crystal & space group & case & method & remark & result & experiment \\
\hline
MgCu2In2S5 & Cc & - & r2SCAN & - & volume 21.5 Å^3/atom & - \\
thortveitite-type Lu$_2$Si$_2$O$_7$ & - & 3 GPa & PET-OMat-S (machine-learned potential) & - & volume 12.4 Å^3/atom & Lu2Si2O7 (C2/m) at ambient pressure: volume = 12.51 Å³/atom (293 K, diffraction) \\
CsUZrTe$_5$ & Pmma & strained +1.5% in shear between [001] and [010] & PBEsol & doubtful & net magnetization 0.21 Bohr magnetons per atom & - \\
CaYZn2Ga4 & Amm2 & on the lattice of CaYAu2Ga4 & MS0 & - & average DOS within approximately ±0.2 eV of the Fermi level 0.339 states/eV per atom & - \\
wurtz-stannite Cu$_2$FeSiSe$_4$ & - & - & MACE-MPA-0 (machine-learned potential) & not the ground state & lowest optical phonon frequency at Γ (imaginary shown as negative) 44.52 cm^-1 & - \\
Ti$_4$W$_5$ & P-3m1 & - & PBEsol & - & average DOS within approximately ±0.2 eV of the Fermi level 1.326 states/eV per atom & - \\
In$_3$Al$_4$As$_4$P$_3$ & R3m & - & PBEsol & - & volume 23.9 Å^3/atom & - \\
ZrCo$_2$Sb$_2$ & P-3m1 & 3 GPa & PBEsol & - & average DOS within approximately ±0.2 eV of the Fermi level 0.758 states/eV per atom & - \\
CrPt$_6$Sn & P4/mmm & - & PBEsol & - & volume 15.2 Å^3/atom & - \\
SrCr$_2$NiF$_8$ & Cmmm & - & PBEsol & - & calculated energy gap 0.00 eV & - \\
TiGeO4 & I41/amd & on the lattice of ZrGeO4 & r2SCAN & - & directionally averaged hole effective mass (harmonic mean) 2.498 m0 & - \\
LaPtAu$_2$ & C2/c & 4.5 GPa & r2SCAN & - & d$_{max}$ from Pt to its first coordination shell 3.069 Å; change in cell volume -3.580 % & - \\
Mn2C & Pnnm & - & LDA & - & net magnetization 0.78 Bohr magnetons per atom & - \\
BeZnSe2 & Cm & -0.8% uniaxial strain along [010] & r2SCAN & - & volume 19.8 Å^3/atom & - \\
Ni5In2Pb & I4/mmm & - & PBEsol & - & E$_f$ 0.06 eV/atom & - \\
HgMg7S6Se2 & P3m1 & - & SOGGA11-X & - & photon energy at which the absorption coefficient reaches 10 μm⁻¹ 6.055 eV; reflectivity R(λ = 589 nm) 10.20 %; 589 nm refractive index 1.938; extinction coefficient k at 589 nm 0.000; 193 nm refractive index 2.410; extinction coefficient k at 193 nm 0.339 & - \\
Sc6Bi4SeS & C2 & - & PET-MAD-S 1.6 (machine-learned potential) & - & E$_f$ -1.19 eV/atom & - \\
W3MoO12 & Cm & - & LDA & - & volume 13.6 Å^3/atom & - \\
C$_{10}$H$_{10}$Cl$_6$IN$_2$P & C2/m & - & r²SCAN+D4 & - & average electron effective mass 1.22 m0 & - \\
Ca$_2$ZnO$_3$ & Immm & - & LDA & - & volume 11.9 Å^3/atom & - \\
Rb4CsI5 & Immm & - & PBEsol & - & crystallographic density D$_x$ 3.675 g/cm³; average nearest-neighbour interatomic distance 3.652 Å; lattice parameter a 5.206 Å; unit-cell parameter b 7.386 Å; c lattice constant 26.07 Å; mean distance d$_{avg}$ of the 6 nearest atoms from the Cs site 3.754 Å & - \\
MgZnSn$_2$P$_4$O$_{16}$ & C2/m & - & r2SCAN & - & directionally averaged hole effective mass (harmonic mean) 1.973 m0 & - \\
La$_6$MoO$_{12}$ & R-3 & - & PBEsol & - & lowest optical phonon frequency at Γ (imaginary shown as negative) 84.00 cm^-1; average high-frequency dielectric constant 5.049; polarization-averaged long-wavelength refractive index 2.247; signed birefringence (n$_ε$ − n$_ω$) -0.080 & - \\
C$_7$H$_3$F$_2$As & P2$_1$/m & - & HSE06+D3(BJ) & - & average electron effective mass 2.62 m0 & - \\